Crystal & Space group & Functional & Remark & Static dielectric constant & experiment \\
\hline
stoiberite (Cu5V2O10) & - & r²SCAN+U, with HSE06's ε∞ & - & 11.5 & - \\
Zn3Mo2O9 & P21/m & r²SCANh & - & 8.7 & - \\
Cs2Ba(TeO3)2 & R-3m & DFT (r2SCAN) & - & 9.7 & - \\
chalcopyrite LiGaTe2 & I-42d & r²SCANh & - & 8.7 & - \\
Al5As3S3 & Cm & HSEsol & - & 8.8 & - \\
RaCaDy4O8 & Pmc21 & PBE0 & - & 21.9 & - \\
scheelite-type ZrSiO4 & - & DFT (r2SCAN) & - & 14.9 & ZrSiO4 (phase not stated): static permittivity 12.6 (at 1 MHz) \\
low clinoenstatite MgSiO3 & - & DFT (r2SCAN) & - & 6.9 & static permittivity 6 (clinoenstatite) \\
Ga3O3(PO4) & R3m & r²SCANh & - & 8.5 & - \\
ordered Mg0.5Cd0.25Zn0.25O & I-42m & B3LYP & - & 7.3 & - \\
LuGaO3 & P63cm & PBE0 & - & 12.0 & - \\
Hf3GeO8 & I-42m & DFT (r2SCAN) & - & 22.2 & - \\
double perovskite Ba2MnMoO6 & - & r²SCAN+U, with HSE06's ε∞ & - & 40.0 & - \\
Gd3FeO6 & Cmc21 & r²SCAN+rVV10, with HSE06's ε∞ & - & 14.4 & - \\
NaNb3O8 & P21/c & hybrid DFT (HSE06) & - & 28.4 & - \\
CaNb3O6 & Immm & PBEsol+U & relaxed again into space group Imm2 & 24.7 & - \\
3R-CuGaO2 & - & r²SCANh & - & 9.3 & - \\
Ba2SrTeO6 & R-3 & DFT (r2SCAN) & - & 16.5 & - \\
LuCu3S3 & R-3 & DFT (r2SCAN) & - & 15.2 & - \\
SnGe3O8 & Immm & r²SCANh & - & 14.0 & - \\
rock-salt SrO & Fm-3m & r²SCAN0 & - & 15.3 & static permittivity 13.3 (cubic) \\
zinc-blende CdTe & F-43m & r²SCAN+rVV10 & - & 10.5 & static permittivity 10.31 (0 K, low-frequency capacitance) \\
CaCdO2 & Pmma & hybrid DFT (HSE06) & - & 10.6 & - \\
ZrMo2O8 & C2/c & hybrid DFT (HSE06) & - & 13.5 & - \\